{"formula": "hcp platinum", "xc": "GGA-PBEsol", "D(E) averaged from about 0.2 eV below to about 0.2 eV above EF [states/eV per atom]": 1.875, "average band velocity magnitude at EF [10⁵ m/s]": 3.775}
{"formula": "CrSi (chromium monosilicide)", "sg": "P63/mmc", "measured": "CrSi (P213): formation enthalpy = -15 kcal/mol (298 K)", "xc": "MACE-MPA-0 (machine-learned potential)", "formation energy from the elements [eV/atom]": 0.56}
{"formula": "ScBi2AlO6", "sg": "R3", "xc": "GGA-PBEsol", "remark": "doubtful: it includes the strain energy of another functional's geometry", "formation energy from the elements [eV/atom]": -2.32}
{"formula": "Ag2Sb2S3Te3", "sg": "Cm", "xc": "MACE-MPA-0 (machine-learned potential)", "remark": "doubtful: it relaxed to a cell whose proportions differ from the given one's by over 8%", "formation energy from the elements [eV/atom]": 0.00}
{"formula": "Ni2Ge (dinickel germanide)", "sg": "P63/mmc", "case": "on the lattice of Ni2Si", "xc": "revPBE", "D(E) averaged from about 0.2 eV below to about 0.2 eV above EF [states/eV per atom]": 0.548, "highest spin moment of any atom [μ_B]": 0.000}
{"formula": "IrPt3Al6", "sg": "P3m1", "xc": "GGA-PBEsol", "mass density [g cm⁻³]": 9.893, "average nearest-neighbor distance [angstrom]": 2.508, "a [angstrom]": 4.183, "unit cell dimension c [angstrom]": 10.40, "average nearest-neighbor distance at the 11-coordinate Ir site [angstrom]": 2.670}
{"formula": "HfSiO4", "sg": "Fmmm", "case": "-0.8% uniaxial strain along [010]", "xc": "optB88-vdW", "electron effective mass m* [m₀]": 0.74}
{"formula": "SiC", "sg": "P3m1", "measured": "SiC (phase not stated): formation enthalpy = -65.3 kJ/mol (298 K)", "xc": "GGA-PBEsol", "formation energy from the elements [eV/atom]": -0.27}
{"formula": "Hg3Mg3SeTe5", "sg": "P3m1", "xc": "GGA-PBEsol", "atomic volume [Å3/atom]": 32.8}
{"formula": "Ca2AsCl", "sg": "P3m1", "case": "+1.5% biaxial strain in the (0001) plane", "xc": "GW (G0W0 from PBE)", "computed minimum direct band gap [eV]": 2.672}
{"formula": "PbGe2SnTe5", "sg": "P3m1", "case": "P3m1 order with 30% unlike pairs", "xc": "rev-vdW-DF2", "D(E) averaged from about 0.4 eV below to about 0.4 eV above EF [states/eV per atom]": 0.509, "energy measured from that of the P3m1 ordering with an unlike-pair fraction of 20% [meV atom⁻¹]": 2.095}
{"formula": "IrRuSi2", "sg": "Pmn21", "xc": "GGA-PBE", "atomic volume [Å3/atom]": 13.8}
{"formula": "Mn2FeCo", "sg": "P4/mmm", "case": "+2% uniaxial strain along [001], other dimensions held", "xc": "GGA-PBEsol", "remark": "doubtful", "D(EF) [states/eV per atom]": 0.874}
{"formula": "wurtzite ZnO", "sg": "P63mc", "case": "-3% biaxial strain in the (0001) plane", "measured": "unstrained ZnO (P63mc): band gap = 3.2 eV (300 K)", "xc": "B3LYP", "computed energy band gap [eV]": 2.87}
{"formula": "TaVS5", "sg": "I4mm", "xc": "GGA-PBE", "formation energy from the elements [eV/atom]": -0.42}
{"formula": "ordered W0.5Mo0.5Se2", "sg": "P-6m2", "case": "-1% biaxial strain in the (0001) plane", "measured": "unstrained W0.5Mo0.5Se2 (alloy, P63/mmc): smallest direct gap = 1.6 eV (80 K, reflectance)", "xc": "GLLB-SC", "computed minimum direct band gap [eV]": 1.743}
{"formula": "Mg2TiSiO6", "sg": "R3", "xc": "mBJ", "computed energy band gap [eV]": 4.61}
{"formula": "VTiNbO6", "sg": "Cm", "xc": "GGA-PBE", "computed energy band gap [eV]": 0.00}
{"formula": "Ni2Cu2N", "sg": "P4/mmm", "xc": "LDA", "highest spin moment of any atom [μ_B]": 0.079}
{"formula": "WReSe4", "sg": "P-6m2", "xc": "PBE+D3(BJ)", "remark": "doubtful", "highest spin moment of any atom [μ_B]": 0.339}
{"formula": "RuRhAl2", "sg": "Fm-3m", "case": "on the lattice of RuCoAl2", "xc": "GGA-PBE", "elastic modulus C44 [GPa]": 144.4, "Poisson's ratio from the Hill-averaged bulk and shear moduli": 0.271, "aggregate compressional wave velocity VP [km/s]": 7.358, "polycrystalline shear wave velocity [km/s]": 4.123, "Debye temperature from elastic wave velocities [K]": 586.6}
{"formula": "Li2PNbS6", "sg": "R3", "case": "+2% uniaxial strain along [1-100]", "xc": "PBE+D3(BJ)", "atomic volume [Å3/atom]": 19.7}
{"formula": "MgMnF4", "sg": "Cmmm", "xc": "PET-OMat-S (machine-learned potential)", "remark": "without LO-TO splitting", "highest phonon wavenumber at q = 0 (without LO–TO splitting) [1/cm]": 473}
{"formula": "PtNiCu2", "sg": "R-3m", "xc": "EAM (force field)", "atomic volume [Å3/atom]": 12.1}